We ran HSE06 on the point defect Bi_Te⁰ (6-fold site) in Bi₄S₃Te₃ [P1̄, No. 2] (simulation box of 30 atoms) and found that its theoretical widest gap near the Fermi level is 0.337 eV and its theoretical gap between filled and empty levels is 0.000 eV. Experimentally, undoped Bi2Te1.5S1.5 (alloy, R-3m) has a band gap of 0.2 eV (ARPES at 10-80 K). We ran HSE06 on defect chalcopyrite cadmium gallium selenide and found that its theoretical widest gap near the Fermi level is 2.478 eV and its theoretical gap between filled and empty levels is 2.478 eV. Experimentally, it has a band gap of 2.43 eV. We ran RPBE on the point defect Mg_Cd⁰ in Mg₂CdZnO₄ [Cm, No. 8] (simulation box of 32 atoms) and found that its theoretical widest gap near the Fermi level is 1.530 eV and its theoretical gap between filled and empty levels is 1.530 eV. When a neutral Cu interstitial in HfZrO4 [Pc] (24-atom cell) is calculated with GGA-PBE, the theoretical widest gap near the Fermi level is 2.724 eV and the theoretical gap between filled and empty levels is 0.000 eV. When the point defect Hg_Ga in In₂GaAlO₆ [R3, No. 146] (1/4 substitution) is calculated with PBE+D3(BJ), the theoretical widest gap near the Fermi level is 1.284 eV and the theoretical gap between filled and empty levels is 0.000 eV. We ran GGA-PBEsol on the point defect Ta_W in cubic double perovskite barium magnesium tungstate (1/4 substitution) and found that its theoretical widest gap near the Fermi level is 2.821 eV and its theoretical gap between filled and empty levels is 0.000 eV. When B substituting for Al in AlGa3N4 [P-43m] (1 in 4) is calculated with r²SCAN, the theoretical widest gap near the Fermi level is 2.822 eV and the theoretical gap between filled and empty levels is 2.822 eV. Experimentally, AlGa3N4 (alloy, P63mc) has a band gap of 3.95 eV (film, 106 nm, 300 K, spectroscopic ellipsometry). We ran PBE+D3(BJ) on In₄Se₃S [P3m1, No. 156] and found that its theoretical widest gap near the Fermi level is 0.362 eV and its theoretical gap between filled and empty levels is 0.362 eV.